Computed values

Task: estimate the HSE result for Ta₂O₅ in I4₁/amd.
Answer: calculated Eg (direct) 4.30 eV and calculated band gap with SOC 3.78 eV
In experiments on Ta2O5 (Amm2), the band gap is 4.0 eV (powder, diffuse reflectance). In experiments on Ta2O5 (phase not stated), the band gap is 4.0 eV (n-type).

Task: estimate the r²SCAN result for TlIn₅Hf₂B₈O₂₄(0001) in R3̄ (remark: may be polar).
Answer: surface energy per unit area 0.95 J/m2

Task: estimate the r2SCAN+D4 result for ZrCu₂I₆ in Pc.
Answer: mass density 5.00 g/cm^3

Task: estimate the r²SCAN result for Hf6C5Bi2 in R-3m (no spin).
Answer: mean atomic volume 16.3 Å^3/atom

Q: What does r²SCAN give for Ru₄Na₃O₁₂ in P1?
A: The formation energy from the elements is -1.28 eV/atom.

Task: estimate the r²SCAN result for Lu₂NaSe₃ in P6₃/mmc.
Answer: mean atomic volume 23.8 Å^3/atom

Task: estimate the HSE result for KVO₂(SO₄)·3H₂O in P2₁.
Answer: calculated Eg (direct) 4.67 eV

Task: estimate the HSE result for CaTi2O5 in Cmcm.
Answer: calculated Eg (direct) 4.44 eV